Calculated properties

Formula & Space group & Case & Method & Remark & Ionisation energy [eV] & expt. \\
\hline
hexagonal BN & P-6m2 & free-standing 2D crystal, 1L & GGA-PBEsol & - & 5.91 & - \\
rutile-type ZrO2(001) surface & P42/mnm & 9.7 Å thick film & RPBE & - & 5.87 & - \\
trigonal B2NP(11-20) surface & P3m1 & 4.3 Å thick film & DFT-LDA & - & 5.64 & - \\
half-Heusler LuNiSb & F-43m & (110) surface, 4.4 Å film & GGA-PBE & - & 3.35 & - \\
ZnO(10-10) surface & - & 11.4 Å thick film & HSE06@PBE & - & 7.35 & ionisation energy = 7.82 eV ((10-10) face) \\
ZnSnSb2 & I-42d & (110) surface, 6.8 Å film & HSE & - & 4.91 & - \\
trigonal Ga6AsP2Sb3(10-10) surface & P31m & 12.5 Å thick film & GGA-PBE & - & 4.64 & - \\
trigonal ordered Cd0.5Zn0.5Te(11-20) surface & P3m1 & 8.8 Å thick film & WC & - & 5.39 & - \\
rhombohedral AlBAsSb(11-20) surface & R3m & 7.8 Å thick film & GGA-PBE & - & 4.96 & - \\
ordered Sn0.75Ge0.25SSe & - & free-standing 2D crystal & HSEsol & doubtful & 6.76 & - \\
BiSb3S3Te3 & - & free-standing 2D crystal & GGA-PBE & doubtful & 4.98 & - \\
K3SbS4 & I-43m & (001) surface, 15.3 Å film & GGA-PBEsol & - & 5.81 & - \\
α-cristobalite SiO2(001) surface & - & 8.8 Å thick film & DFT-LDA & - & 8.37 & SiO2 (amorphous): ionisation energy = 9.4 eV \\
wurtzite InSb(11-20) surface & - & 7.0 Å thick film & GGA-PBE & - & 4.91 & InSb (F-43m): ionisation energy = 4.77 eV (photothreshold) \\
trigonal ordered In0.5Al0.5Sb(11-20) surface & P3m1 & 8.9 Å thick film & GGA-PBEsol & - & 4.93 & - \\
monoclinic YLaO3(010) surface & P21/m & 7.6 Å thick film & GGA-PBE & - & 4.28 & - \\
cubic FeNaCs2F6(110) surface & Fm-3m & 12.3 Å thick film & GGA-PBEsol & - & 5.70 & - \\
tetragonal NaK2Cl3(110) surface & I4/mmm & 9.3 Å thick film & DFT-LDA & - & 6.45 & - \\
3R-MoS2 & R3m & sheet, 1 layer & PBE+D2 & - & 5.91 & MoS2 (2H monolayer, P63/mmc): ionisation energy = 6.02 eV (monolayer, UPS) \\
beta-Ga2Se3 & Cc & (010) surface, 12.0 Å film & HSE06@PBE & - & 6.01 & - \\
tetragonal NbN(110) surface & I41md & 5.1 Å thick film & GGA-PBE & - & 3.03 & - \\
trigonal Al2GaPAs2(11-20) surface & P3m1 & 7.9 Å thick film & GGA-PBE & - & 5.34 & - \\
MoTiTe2Se2 & - & free-standing 2D crystal & DFT-LDA & - & 5.33 & - \\
paraguanajuatite (Bi2Se3) & - & free-standing 2D crystal, 1L & PBE+rVV10L & - & 5.95 & - \\